- Gd2MoO8Si (space group I-4), biaxial ε∥ = +1.5%, (001) plane: GGA-PBEsol lattice constant a 5.141 Å, lattice constant c 10.92 Å, density 6.518 g/cm³, mean distance to the nearest neighbour 1.834 Å, shortest distance from O to its first shell of neighbours 1.678 Å, longest distance from O to its first shell of neighbours 1.785 Å
- AlCd2Ni (space group Pm): WC calculated band gap 0.00 eV
- Ga2InP3 (space group R3), pressurized to 4.5 GPa: HSE06@PBE calculated smallest direct gap 1.819 eV
- AlInSb2 (space group P-4m2), biaxial ε∥ = +2%, (110) plane: revPBE calculated band gap 0.34 eV
- Sn2OF2 (space group C2/m), +0.5% biaxial strain in the (001) plane: rev-vdW-DF2 lattice constant a 9.256 Å, lattice constant b 7.946 Å, lattice constant c 5.160 Å, density 5.150 g/cm³, mean distance to the nearest neighbour 2.135 Å, shortest distance from O to its first shell of neighbours 2.079 Å; vs measured: Sn2OF2 (C2/m): a = 9.296, b = 8.076, c = 5.074 Å (diffraction structure determination, on the paper's own axes); unstrained Sn2OF2 (C2/m): density = 5.11 g/cm³ (single crystal, measured density)
- Cu2Mn3O5 (space group R-3m): MACE-MPA-0 (machine-learned potential) (remark: without LO-TO splitting) top optical phonon 379 cm-1
- Ruddlesden–Popper O7Sr3Ti2: PET-OMAD-S (machine-learned potential) volume 12.7 Å³/atom; vs measured: volume = 12.92 Å³/atom (diffraction)
- Zr4Al2CN (space group P-3m1), on the lattice of Ti4Al2CN: GGA-PBE density of states within about 0.2 eV of the Fermi level 0.471 states/eV per atom
- HfZr3O8 (space group P-4m2), -0.8% biaxial strain in the (001) plane: GGA-PBE mean electron mass 0.91 m_e
- L10 GaMn, pressurized to 3 GPa: GGA-PBE lowest optical phonon at the zone centre (negative if imaginary) 190.9 cm⁻¹
- AsGa2P (space group Pmn2_1), biaxial ε∥ = -1%, (001) plane: GGA-PBEsol energy relative to the unstrained cell 1.872 meV/atom, mean in-plane stress, positive in tension -1.324 GPa
- Se4VW, two-dimensional (2D) nanosheet: GGA-PBE mean distance to the nearest neighbour 2.519 Å, height between the outermost atoms 3.284 Å, lattice constant a 3.315 Å, lattice constant b 5.792 Å, mean distance from the V site to its 6 nearest neighbours 2.513 Å